Computed values

According to DFT-HSE06, As2 Ga4 In1 P3 in R3m has a ΔH_f of -0.4 eV atom⁻¹.

At the DFT-PBEsol level, Ga1 Li1 Se4 Zn2 in I4̄2m shows a m_h* (harmonic average over directions) of 0.343 m_e, a Voigt–Reuss–Hill shear modulus of 22.75 GPa, a Hill-averaged Young's modulus of 59.56 GPa, a stiffness matrix element C11 of 70.57 GPa and a stiffness matrix element C12 of 40.36 GPa.

According to r2SCAN+rVV10, Fr2CsK3Br6 in C2/m has a m_h* (harmonic average over directions) of 1.389 m_e and a ΔH_mix relative to FrKBr₂ (R3̄m) and CsKBr₂ (R3̄m) of 0.519 meV atom⁻¹.

At the MS1 level, Al1 Ga3 Y2 Zn4 in C222 shows a calculated energy gap of 0.0 eV.

At the DFT-PBEsol level, Al3 Ta1 W2 in Cmmm shows a volume of 15 Å³/atom.

According to PET-MAD-S 1.6 (machine-learned potential), At3 Ca1 Rb1 in P6₃/mmc has a minimum optical phonon frequency ω_min at the Γ point (imaginary modes negative) of 12.37 cm-1.

At the DFT (LDA) level, Al3 Ga3 S3 Se1 Te2 in P31m shows a Voigt–Reuss–Hill shear modulus of 16.94 GPa, a Hill-averaged Young's modulus of 42.81 GPa, a highest Gamma-point phonon wavenumber of the calculated cell of 416.9 cm-1, a ΔH_mix relative to GaAlTeS (P3m1) and GaAlSeS (P3m1) of -1.753 meV atom⁻¹ and a Poisson's ratio from the Hill-averaged bulk and shear moduli of 0.264.

According to DFT-PBEsol, YZrAs in P4/nmm has a stiffness matrix element C33 of 194.8 GPa, a stiffness matrix element C44 of 61.20 GPa, a Drude ħω_p (rms average over x, y and z) of 3.514 eV, an intraband plasma energy for polarisation parallel to the basal plane of 4.022 eV, an unscreened plasma frequency along c of 2.165 eV and a directionally averaged resistivity–mean free path product of 13.34 10⁻¹⁶ Ω m².

According to PET-OMAD-S+D3(BJ) (machine-learned potential), As2 Ga7 Sb5 in R3m (remark: without LO-TO splitting) has a highest phonon wavenumber at q = 0 (without LO–TO splitting) of 258 cm-1.

According to DFT-HSE06, NbCo2Zn in Fm-3m (+2.4% biaxial strain in the (001) plane) has a net magnetic moment μ of 0.8 μ_B/atom.

According to PBE0, In4N2PAs in I-4 has a calculated energy gap of 0.9 eV.

When unstrained WB (I41/amd) is measured, the volume is 10.27 Å³/atom (diffraction). At the PET-MAD-S 1.6 (machine-learned potential) level, beta-WB in Cmcm (-0.5% [001] uniaxial strain) shows a volume of 10 Å³/atom.